Calculated properties

Compound & Symmetry & System & Theory & Remark & Result & measured \\
\hline
MoN$_{2}$Ti & P$\bar{3}$m1, No. 164 & - & r2SCAN & - & softest optical mode frequency at q = 0 (negative if unstable) 222.1 cm^-1 & - \\
AuCuGa2O4 & P-6m2 & - & LDA & - & calculated minimum direct energy gap 1.407 eV & - \\
HfSe$_{5}$TeZr$_{2}$ & - & two-dimensional crystal & PBE & - & calculated energy band gap 0.2 eV & - \\
Ba$_{2}$O$_{6}$TaZr & P4/mmm, No. 123 & - & r2SCAN & - & cell volume per atom 14 Å³ per atom & - \\
CGeSi$_{2}$ & P3m1, No. 156 & uniaxially strained by -1.2% along [0001] & r2SCAN & - & cell volume per atom 15 Å³ per atom & - \\
IScTe & - & two-dimensional crystal & PET-OMat-S (machine-learned potential) & - & average in-plane Young's modulus of the sheet 32.62 N/m & - \\
BaB2S4 & Cc & +2.4% biaxial strain in the (100) plane, other dimensions held & RPBE & - & calculated minimum direct energy gap 2.879 eV & - \\
NNb$_{2}$OP & P2/m, No. 10 & - & PBEsol & - & ΔH$_{f}$ -1.1 eV atom⁻¹ & - \\
InN$_{4}$NbSr$_{2}$ & C2/m, No. 12 & - & PBE0@PBE & - & calculated energy band gap 2.1 eV & - \\
HfO$_{6}$PbSrTi & Pmm2, No. 25 & - & r2SCAN & - & calculated minimum direct energy gap 3.366 eV & - \\
MgGeO$_{3}$ (magnesium metagermanate) & R32, No. 155 & under biaxial strain of +2.4% in the (0001) plane, other dimensions fixed & HSE06 & - & calculated energy band gap 4.3 eV & unstrained MgGeO3 (Pbca): optical gap 5.68 eV (polycrystal, 295 K, diffuse reflectance) \\
As$_{2}$AuIn$_{3}$Se$_{2}$ & P$\bar{4}$m2, No. 115 & - & PBEsol & - & ρ 6.361 g/cm3; average nearest-neighbour interatomic distance 2.608 Å; a 4.292 Å; unit-cell edge length c 12.03 Å; average distance from the Au site to its 4 nearest neighbors 2.575 Å & - \\
La$_{2}$NbO$_{7}$Ti & Ama2, No. 40 & - & MACE-MPA-0 (machine-learned potential) & without LO-TO splitting & top zone-centre optical mode 657 cm^-1 & - \\
MgSi$_{2}$ & R$\bar{3}$m, No. 166 & uniaxially strained by -0.8% along [0001] & PBE & - & calculated energy band gap 0.0 eV & - \\
N$_{2}$VW & Pmm2, No. 25 & - & PBE+rVV10L & - & electronic DOS in a window of about ±0.2 eV centered on the Fermi energy 0.481 states/eV per atom; mean Fermi speed 3.836 10⁵ m/s & - \\
B$_{6}$P (boron subphosphide) & R$\bar{3}$m, No. 166 & uniaxially strained by -0.5% along [0001] & PBE & - & ε(0) 8 & - \\